{"formula": "TlAsF6", "sg": "R-3", "case": "+3% biaxial strain in the (11-20) plane, other dimensions held", "xc": "DFT-PBEsol", "lowest zone-centre optic mode frequency (negative when imaginary) [cm-1]": 14.66, "average electronic part of the relative permittivity": 2.323, "n_avg (long-wavelength limit, mean over directions)": 1.524}
{"formula": "GeO2", "sg": "I-4m2", "xc": "r2SCAN+D3(BJ)-ATM", "formation enthalpy [eV/atom]": -1.7, "experiment": "GeO2 (phase not stated): formation enthalpy -536.8 kJ/mol (298 K)"}
{"formula": "ScIn3GaN5", "sg": "R3m", "xc": "DFT-r2SCAN", "remark": "doubtful", "lattice contribution to the c-axis thermal conductivity at 300 K [W/(m·K)]": 23.05}
{"formula": "AgPbCl3", "sg": "Pm", "xc": "mBJ", "electron effective mass m* [m_0]": 1.07}
{"formula": "BaSrZnMoO6", "sg": "F-43m", "xc": "DFT-HSE06", "average volume per atom [A^3/atom]": 13}
{"formula": "CdKSbCl6", "sg": "P312", "xc": "DFT (LDA)", "formation enthalpy [eV/atom]": -1.4}
{"formula": "Zn2CuMgSe4", "sg": "I-42m", "xc": "PET-OMAD-S (machine-learned potential)", "modulus of rigidity (Hill average) [GPa]": 17.35, "Hill Young's modulus E_H [GPa]": 47.47, "elastic stiffness c11 [GPa]": 73.63, "elastic stiffness c12 [GPa]": 51.29, "elastic stiffness c13 [GPa]": 52.65, "elastic stiffness c33 [GPa]": 77.99}
{"formula": "ZrCuIn5", "sg": "P4/mmm", "xc": "DFT-PBEsol", "ρ(300 K) [μΩ cm]": 36}
{"formula": "VSe4", "sg": "P4/mcc", "xc": "DFT-r2SCAN", "average volume per atom [A^3/atom]": 21}
{"formula": "WV3S8", "sg": "P-6m2", "xc": "DFT-r2SCAN", "net spin moment [Bohr magnetons per atom]": 0.2}
{"formula": "Cd3HgSSeTe2", "sg": "Amm2", "xc": "DFT-HSE06", "electron effective mass m* [m_0]": 0.08}
{"formula": "Y3Sc2Ga2N7", "sg": "R-3m", "xc": "r2SCAN+D3(BJ)-ATM", "formation enthalpy [eV/atom]": -1.5}
{"formula": "Sc3Se2S2", "sg": "C2/m", "xc": "DFT-HSE06", "computed band-gap energy [eV]": 0.0}
{"formula": "Zn2SnK2Te4", "sg": "C2/m", "xc": "DFT-HSE06", "computed band-gap energy [eV]": 1.0}
{"formula": "MoZnO4", "sg": "I41/a", "case": "under 8 GPa", "xc": "PET-OMat-S (machine-learned potential)", "remark": "without LO-TO splitting", "highest optical phonon frequency at Γ [cm-1]": 791, "experiment": "MoZnO4 (P2/c) at ambient pressure: highest zone-centre phonon 878 cm⁻¹ (powder, FT-Raman)"}
{"formula": "Mg2S3O", "sg": "P21", "xc": "DD-PBE0", "computed lowest direct band-gap energy E_dir [eV]": 3.367}
{"formula": "InPtZrLi", "sg": "F-43m", "case": "under biaxial strain of +2% in the (001) plane", "xc": "DD-PBE0", "computed lowest direct band-gap energy E_dir [eV]": 1.704}
{"formula": "ordered GeS0.25Se0.5Te0.25", "sg": "Cmmm", "xc": "HISS", "computed lowest direct band-gap energy E_dir [eV]": 0.247}
{"formula": "Mg3BN3", "sg": "P4/mmm", "xc": "PET-OMat-S (machine-learned potential)", "bulk elastic modulus [GPa]": 111}
{"formula": "GaPt2Ti", "sg": "P63/mmc", "xc": "rev-vdW-DF2", "formation enthalpy [eV/atom]": -0.8}
{"formula": "Ga2CuLa", "sg": "R-3m", "case": "at the lattice parameters of LaAuGa2", "xc": "HSE12s", "lowest zone-centre optic mode frequency (negative when imaginary) [cm-1]": 84.21}
{"formula": "HgCd5O6", "sg": "C2/m", "xc": "SevenNet-l3i5 (machine-learned potential)", "lowest zone-centre optic mode frequency (negative when imaginary) [cm-1]": 78.88}
{"formula": "V5Ag", "sg": "Cmmm", "xc": "PET-OMAD-S (machine-learned potential)", "average volume per atom [A^3/atom]": 14}
{"formula": "ordered CdSe0.25Te0.75", "sg": "P3m1", "xc": "GW (G0W0 from HSE06)", "computed lowest direct band-gap energy E_dir [eV]": 1.460}
{"formula": "CoCrLa2O6", "sg": "R-3", "xc": "r2SCAN+rVV10", "remark": "doubtful: the run may have ended in a false, metastable or unconverged electronic or spin state", "net spin moment [Bohr magnetons per atom]": 0.7}
{"formula": "ScGe2TaO6", "sg": "Amm2", "xc": "DFT-PBEsol", "electron effective mass m* [m_0]": 0.55}
{"formula": "MnCuYGe2", "sg": "I-4m2", "case": "uniaxially strained by +1.5% along [110]", "xc": "DFT-r2SCAN", "lowest zone-centre optic mode frequency (negative when imaginary) [cm-1]": 88.03}
{"formula": "CuIrAg4", "sg": "I422", "xc": "DFT (LDA)", "formation enthalpy [eV/atom]": 0.4}
{"formula": "Mg5CaAs4", "sg": "P-3m1", "xc": "mBEEF", "electron effective mass m* [m_0]": 0.38}
{"formula": "PdZr2N", "sg": "R-3m", "xc": "DFT-HSE06", "computed band-gap energy [eV]": 0.0}
{"formula": "ordered ZrSe0.75S1.25", "sg": "Cm", "case": "at the lattice parameters of Nb4Se3S5", "xc": "rVV10", "DOS within ~0.4 eV of E_F [states/eV per atom]": 0.197}
{"formula": "HfK2H6", "sg": "P-62m", "xc": "DFT-PBEsol", "average volume per atom [A^3/atom]": 12}